Q: What does r2SCAN give for monoclinic PbBeGeO$_{4}$ (space group No. 8)?
A: The atomic volume is 13.6 Å3/atom.

Q: What does r2SCAN+rVV10 give for monoclinic PbPdSi(P$_{2}$O$_{7}$)$_{2}$ (space group No. 11)?
A: The atomic volume is 11.7 Å3/atom.

Q: What does r2SCAN+rVV10 give for SrPdCl6 (space group R-3m)?
A: The atomic volume is 24.7 Å3/atom.

Task: estimate the r2SCAN result for wolframite-type gallium orthotantalate.
Answer: atomic volume 10.6 Å3/atom

Task: estimate the r2SCAN result for monoclinic sodium tellurate(IV) (space group No. 8).
Answer: atomic volume 14.8 Å3/atom
As measured, Na2TeO3 (P21/c) has a volume of 14.67 Å³/atom (diffraction).

Task: estimate the r2SCAN+rVV10 result for monoclinic LaOS (space group No. 12).
Answer: atomic volume 19.1 Å3/atom
Measurements on LaOS (Cmce) find a volume of 19.43 Å³/atom (diffraction).

Task: estimate the r2SCAN result for triclinic Si$_{5}$N$_{7}$ (space group No. 2).
Answer: atomic volume 10.2 Å3/atom

Task: estimate the r2SCAN result for NaPd3H4 (space group P-43m).
Answer: atomic volume 10.0 Å3/atom

Task: estimate the r2SCAN result for tetragonal praseodymium(III) hydride (space group No. 139).
Answer: atomic volume 10.3 Å3/atom

Task: estimate the r2SCAN+D4 result for LiNb2Se4 (space group Pmma).
Answer: atomic volume 20.2 Å3/atom

Q: What does r2SCAN give for orthorhombic ZrGeSb (space group No. 62)?
A: The atomic volume is 21.4 Å3/atom.

Q: What does r2SCAN give for cubic LiTiPt$_{2}$ (space group No. 225)?
A: The atomic volume is 14.3 Å3/atom.